Calculated properties

Crystal	Symmetry	System	Theory	Remark	Result	measured
Ru3Sb	Pm-3m	(111) surface, 9.0 Å film	PBEsol	-	WF 4.57 eV	-
antimony tritelluride (Sb2Te3)	#166	2D sheet, 2 layers thick	HSE06	-	valence band maximum below the vacuum level 4.82 eV	-
VSiC2	#156	Ga_Si, 1 out of 9	PBE	doubtful	M_tot per cell 5.201 μB	-
HfNbC2	#123	Zr_Hf, 1 out of 8	PBEsol	-	substitution energy E_sub 0.11 eV	-
Li6AgZn	R-3m	-	PBEsol	-	lattice parameter a 4.498 Å; c 22.03 Å; ρ 2.774 g/cm3; mean NN distance 2.748 Å; smallest interatomic separation 2.742 Å	-
ordered Sn0.5Ge0.5	#156	-	MS2	-	density of states within about 0.4 eV of the Fermi energy 0.133 states/eV per atom	-
AuYS2	#156	(11-20) surface, 4.4 Å thick layer	PBE	doubtful: the cells may differ in a second way, such as a distortion that only some of them made, so their differences needn't come from the stated change	mean NN distance 2.455 Å; smallest interatomic separation 2.374 Å	-
BeSiP2	#160	(11-20) surface, 10.8 Å thick layer	WC	-	CBM depth below vacuum 5.14 eV	-
ordered SnS0.5Se0.5	#38	2D sheet, 3 layers thick	r2SCAN+rVV10	doubtful	valence band maximum below the vacuum level 4.50 eV	-
In2GaN3	P3m1	Cd substituting for In (site 1 of 4), 25% Cd	HSE06	doubtful: a missing or small moment may come from starting with too little spin, or none	M_tot per cell 0.001 μB; maximum local spin moment 0.021 μB	-
MnFe2	#65	(010) surface, 4.0 Å thick layer	PBE	doubtful	WF 4.82 eV	-
SnS2	-	Se substituting for S in a sheet, 1 in 24	PBEsol	-	lattice parameter a 3.651 Å; out-of-plane distance between the outermost atoms 3.142 Å; avg. dopant–NN distance (3 neighbors) 2.686 Å; relative change in area per atom 0.351 %	-
AgSe	#216	Li_Ag, 1 out of 16	r2SCAN+D3(BJ)	-	density of states within about 0.4 eV of the Fermi energy 0.787 states/eV per atom	-
Ga4Sc3AlO12	#1	-	HSE06	doubtful: it includes the strain energy of another functional's geometry	GaAlO3–GaScO3 mixing energy (Cm endmembers as reference) -24.53 meV/atom	-
rock-salt lithium chloride	#225	(110) surface, 14.3 Å thick layer	HSE06+D3(BJ)	-	calculated Eg^dir 6.383 eV	bulk LiCl (NaCl structure, Fm-3m): band gap 9.3 eV
B1 hafnium mononitride	-	-	TPSS	-	density of states within about 0.4 eV of the Fermi energy 0.287 states/eV per atom	-
Al6P3SbAs2	#5	-	PET-MAD-S 1.6 (machine-learned potential)	-	bulk modulus 68 GPa	-
Ga2AlSb3	#44	(010) surface, 13.0 Å thick layer	PET-MAD-S 1.6 (machine-learned potential)	-	surface energy γ 0.55 J m-2	-
Hf3CN2	#182	(10-10) surface, 4.7 Å thick layer	PBEsol	-	surface energy γ 3.33 J m-2	-
ordered Mg0.6Zn0.4O	#12	(100) surface, 12.9 Å thick layer	rigid-ion Morse (force field)	-	surface energy γ 2.77 J m-2	-
B20 CoGe	P213	-	PBE	-	atomic volume 12.5 A^3/atom	-
GaAl5P6	#1	-	r2SCAN0	-	calculated widest band gap in the vicinity of the Fermi level 3.352 eV; calculated energy separation between the highest filled and lowest empty states 3.352 eV	-
BaSrHfZrO6	#15	-	HSE06	-	calculated bandgap 5.13 eV	-
CdZnSe2	P-4m2	-	PBEsol	-	calculated bandgap 0.72 eV	CdZnSe2 (alloy, F-43m): band gap 2.1 eV (experimental value quoted from Adachi's 2009 compilation)
Cd2Zn2Te3Se	#160	-	PET-OMAD-S (machine-learned potential)	doubtful: the cell and its end members may not have kept one structure	CdZnSe2–CdZnTe2 mixing energy (R3m endmembers as reference) -1.128 meV/atom	-
SnSi5Ge6	#156	Bi_Sn, 1 out of 4	r2SCAN	-	substitution energy E_sub 1.02 eV	-
germanium oxide (GeO2)	#141	-	PET-OMat-S (machine-learned potential)	-	atomic volume 10.8 A^3/atom	GeO2 (P42/mnm): volume 9.20 Å³/atom (diffraction)
CrB-type BaPb	-	(001) surface, 9.6 Å thick layer	PBEsol	-	mean NN distance 3.340 Å; z_max − z_min of the slab's atomic positions 7.425 Å; smallest interatomic separation 3.017 Å	-
Sn2GePb	#156	(11-20) surface, 6.9 Å thick layer	PBE	-	WF 4.16 eV	-
VMoCo2Ni2	#5	-	PBE	-	ρ 8.970 g/cm3; mean NN distance 2.518 Å; lattice parameter a 4.415 Å; unit cell dimension b 7.687 Å; c 4.411 Å; conventional unit cell angle β 109.1 degrees	-
2H-carborundum	-	(10-10) surface, slab thickness 10.7 Å, H-passivated	PBEsol	-	calculated bandgap 2.61 eV	bulk SiC (2H, P63mc): band gap 3.3 eV (indirect)
In3AsSbP	Cmc21	-	PBE	-	ρ 6.183 g/cm3; mean NN distance 2.733 Å; lattice parameter a 5.822 Å; unit cell dimension b 5.825 Å; c 18.12 Å; mean interatomic distance between antimony and its 6 nearest neighbouring atoms 2.997 Å	-